Calculated properties

| compound | symmetry | system | method | remark | ΔE_f [eV/atom] | experiment |
|---|---|---|---|---|---|---|
| ordered Mg0.6Cd0.4O | Immm, orthorhombic | - | DFT (PBE) | - | -1.95 | - |
| rock-salt NW | - | - | SCAN | doubtful: it includes the strain energy of another functional's geometry | 0.45 | NW (δ, WC-type, P-6m2): formation enthalpy -24.5 kJ/mol (298 K) |
| Zn2PdAl | F-43m | - | DFT (PBEsol) | - | -0.34 | - |
| Ge2SiN4 | Imma | - | MACE-MPA-0 (machine-learned potential) | - | -0.34 | - |
| α-SeSn | Pnma, orthorhombic | - | RPBE | doubtful: it includes the strain energy of another functional's geometry | -0.35 | formation enthalpy -88.7 kJ/mol (298.15 K) |
| Bi2Se3 | - | 2D sheet | DFT (PBEsol) | - | -0.38 | - |
| Mn6ScSn6 | P6/mmm, hexagonal | - | RPBE | doubtful: it includes the strain energy of another functional's geometry | -0.07 | - |
| ordered PbS0.25Se0.5Te0.25 | Pm, monoclinic | - | rev-vdW-DF2 | - | -0.52 | - |
| B2 AgSc | Pm-3m, cubic | - | r2SCAN meta-GGA | - | -0.29 | formation enthalpy -0.272 eV/atom |
| GeHfO8Zr2 | P-4m2, tetragonal | - | DFT (PBE) | doubtful: it includes the strain energy of another functional's geometry | -2.84 | - |
| Co2PtNiSi4 | Pm | - | PET-OMat-S (machine-learned potential) | - | -0.54 | - |
| ordered AgTa0.5Nb0.5O3 | P4/m, tetragonal | - | DFT (PBEsol) | - | -1.98 | - |